Simulation summary

With GW (G₀W₀@r²SCAN), we obtain for NaNbN2 (R-3m) (start: r²SCAN) a calculated electronic band gap of 1.79 eV.
With HSE, we obtain for KInBr4 (Pnna) a calculated electronic band gap of 4.10 eV.
With PBEsol, from the optical spectrum, we obtain for Ca<sub>2</sub>N (dicalcium nitride) (#166) (wavelength: 1550, thickness: 10) a Drude plasma frequency of 2.69 eV. Measurements on Ca2N (R-3m) find a plasma energy of 2.78 eV (Drude-Lorentz fit to reflectivity).
Calculations on Ti<sub>2</sub>TlRbO<sub>5</sub> (#8) with HSE yield a calculated smallest direct band-gap energy E<sub>g</sub>,dir of 3.84 eV.
Calculations on HfPbF<sub>6</sub> (#148) with r²SCAN yield an optical permittivity ε<sub>opt</sub> of 2.16, a min ω<sub>opt</sub>(Γ) of 38 cm⁻¹ and a highest optical phonon frequency for q → 0 including the nonanalytic term of 620 cm⁻¹.
Calculations on Ag2IrNbS4 (R3m) with r²SCAN+rVV10 yield a magnetization M of 0.00 μB per atom.
Calculations on Cs2ZnSiTe4 (Imm2) with r²SCAN+rVV10 yield a magnetization M of 0.00 μB per atom.
With r²SCAN, we obtain for AuYAs (#194) a formation energy of -1.06 eV per atom.